DFT results

With GFN1-xTB (tight binding), we obtain for Ge4SnC3 (P3m1) (+1.5% (0001) biaxial strain) a volume of 16.4 Å³ per atom.
With PET-OMAD-S (machine-learned potential), we obtain for TaAl (Cmmm) (remark: doubtful: it relaxed to a cell whose proportions differ from the given one's by over 8%) a bulk modulus of 159 GPa.
Calculations on CuBi (P63/mmc) (under uniaxial strain of +3.6% in the [1-100] direction) with r2SCAN yield a volume of 21.6 Å³ per atom.
Calculations on BaPbTi2O6 (P4/mmm) (-1% (110) biaxial strain) with PBE yield a volume of 12.6 Å³ per atom.
Calculations on HgIn (P-6m2) with r2SCAN yield a lowest optical phonon at the zone centre (negative if imaginary) of 31.15 cm⁻¹.
With PET-MAD-S 1.6 (machine-learned potential), we obtain for HfZr2TiO8 (Pm) a volume of 19.9 Å³ per atom.
With rigid-ion Morse (force field), we obtain for ZrTiO4 (Cmmm) (+1.6% biaxial strain in the (100) plane, other dimensions held) an energy relative to the unstrained cell of 10.28 meV/atom and a mean in-plane stress, positive in tension of 8.501 GPa.
Calculations on InGaO3 (R3c) (-0.8% biaxial strain in the (11-20) plane) with PBEsol yield a volume of 11.0 Å³ per atom. Experiment gives unstrained InGaO3 (P63/mmc) a volume of 11.42 Å³/atom (diffraction).
Calculations on Cs2SnGeI6 (P4/m) (under uniaxial strain of -3% in the [100] direction) with HSE06@PBE yield a calculated smallest direct gap of 0.626 eV. Experiment gives Cs2SnGeI6 (alloy, R3m) a band gap of 1.5 eV (film, optical absorption).
With PBEsol, we obtain for ordered AlSe0.75S0.25 (P3m1) (remark: doubtful: it includes the strain energy of another functional's geometry) a formation energy of -0.71 eV per atom.
With SevenNet-0 (machine-learned potential), we obtain for Li2SeO (P-6m2) (remark: doubtful: it relaxed to a cell whose proportions differ from the given one's by over 8%; without LO-TO splitting) a highest zone-center phonon frequency of 889 cm⁻¹.
Calculations on ScCu4In3O8 (C2/m) (+1.6% biaxial strain in the (001) plane) with MACE-MPA-0 (machine-learned potential) yield an energy relative to the unstrained cell of 4.435 meV/atom and a mean in-plane stress, positive in tension of 3.155 GPa.